1. Br₄InNa₂Tl (P2/m, no. 10), uniaxial strain ε = +3% along [100]: LDA calculated minimum direct band gap 2.190 eV
2. ordered Ta₀.₂₅Nb₀.₇₅VAl (Pmm2, no. 25): r²SCAN E_form -0.3 eV/atom
3. Al₄CuIr₃ (P4/mmm, no. 123): PBEsol mean atomic volume 13 Å^3/atom
4. ordered In₀.₆Al₀.₄P₀.₄As₀.₆ (R3m, no. 160): LDA (remark: doubtful: it includes the strain energy of another functional's geometry) E_form -0.3 eV/atom
5. La₂LuO₆Y (P6̄m2, no. 187): r²SCAN static relative permittivity 14
6. AlBi₃Ga₃InSb₂ (P1, no. 1): HSE06 E_mix (ref. Ga₃Al₂Bi₃Sb₂ and Ga₃In₂Bi₃Sb₂, both C2) 0.999 meV per atom
7. CsLuTe2 (R-3m): AM05 E_form -1.4 eV/atom
8. ordered Sc₀.₂₅In₀.₂₅Ga₀.₅N (P3m1, no. 156): PBEsol (remark: without LO-TO splitting) highest Γ-point phonon frequency 678 cm-1
9. AsCdIn₂P₃Si (Cm, no. 8): PBEsol E_form -0.2 eV/atom
10. GaTiW₂ (P4/mmm, no. 123): r²SCAN average DOS within approximately ±0.2 eV of the Fermi level 0.472 states/eV per atom, average vF 5.237 10⁵ m/s, unscreened plasma energy averaged over polarisation directions 5.165 eV, intraband plasma energy for polarisation parallel to the basal plane 5.540 eV, c-axis Drude plasma frequency 4.319 eV, directionally averaged resistivity–mean free path product 11.36 10⁻¹⁶ Ω m²
11. NaLiMgTe2 (P3m1): DD-RSH-CAM calculated minimum direct band gap 3.087 eV
12. ordered Cd₀.₆Zn₀.₄S₀.₈Se₀.₂ (R3m, no. 160), uniaxial strain ε = -1% along [112̄0]: HSE06 c-axis lattice parameter 50.40 Å, theoretical density 4.719 g/cc, average nearest-neighbor distance 2.448 Å, d_min(Zn–first shell) 2.339 Å, longest Zn–X distance (X = first-shell neighbor) 2.445 Å, average lateral strain 0.315 %
13. Ba₂O₆ScTa (I4/m, no. 87), constrained to the Sr₂ScTaO₆ lattice: PBEsol average nearest-neighbor distance 2.141 Å, average nearest-neighbor distance at the 8-coordinate Ba site 2.832 Å
14. GeTi₃ (I4/mmm, no. 139): MS2 (remark: doubtful: it includes the strain energy of another functional's geometry) E_form -0.4 eV/atom
15. Cs2HgGeCl6 (Fm-3m): r²SCAN me* 0.23 m_e
16. CuAl (Pm-3m), +0.8% biaxial strain in the (001) plane: BEEF-vdW (remark: doubtful: the k-mesh, or the interpolation on it, may be too coarse; without LO-TO splitting) highest Γ-point phonon frequency 251 cm-1
17. NbP₂ (C2/m, no. 12), uniaxial strain ε = +2.4% along [010]: PBEsol lowest ω_opt(Γ) (< 0 if imaginary) 160.8 cm-1
18. GaTi₂ (I4/mmm, no. 139): PBEsol mean atomic volume 16 Å^3/atom; vs experiment: GaTi2 (P63/mmc): volume = 16.15 Å³/atom (diffraction)
19. AuPt (Pmmn, no. 59): r²SCAN calculated E_gap 0.0 eV; vs experiment: Au0.5Pt0.5 (alloy): band gap = 0 eV (metallic, no gap)
20. ordered PrCuGe₀.₅Sn₀.₅ (P6̄m2, no. 187): r²SCAN mean atomic volume 23 Å^3/atom
21. Al₃As₂SbSe₃Zn₃ (Cm, no. 8): r²SCAN E_form -0.7 eV/atom
22. ordered VW₀.₅Mo₀.₅ (Fm3̄m, no. 225): r²SCAN mean atomic volume 14 Å^3/atom
23. ordered Ca₃Mg₀.₅Cd₁.₅Al (I4mm, no. 107): SOGGA average DOS within approximately ±0.4 eV of the Fermi level 0.603 states/eV per atom
24. Zn4SSe3 (P-43m), at 2 GPa: DD-r²SCANH calculated E_gap 3.0 eV
25. AgSnY (F4̄3m, no. 216): LDA average DOS within approximately ±0.2 eV of the Fermi level 0.128 states/eV per atom
26. GeLi₂S₂Se₂Sr (C2, no. 5), under biaxial strain of +2% in the (001) plane, other dimensions fixed: PBEsol static relative permittivity 11
27. F₂HNa₃ (Immm, no. 71): r²SCAN mean atomic volume 13 Å^3/atom
28. Cs4AuCuAs2 (C2/m), -1.5% uniaxial strain along [100]: PET-MAD-S 1.6 (machine-learned potential) strain energy per atom 0.595 meV per atom, uniaxial stress (+ tensile, − compressive) -0.345 GPa
29. CsSTeY (R3m, no. 160): HISS calculated E_gap 2.2 eV
30. ordered In₀.₂₅Ga₀.₇₅P₀.₂₅Sb₀.₇₅ (Amm2, no. 38): HSE06 (remark: doubtful: it includes the strain energy of another functional's geometry) E_form -0.2 eV/atom
31. Al₃As₂In₃P₄ (P3m1, no. 156): r²SCAN-L harmonic average of the effective mass of holes over crystal directions 0.287 m_e
32. ordered In₀.₂₅Ga₀.₇₅TeI (P1, no. 1): rVV10 avg. distance from Ga to its 4 NNs 2.698 Å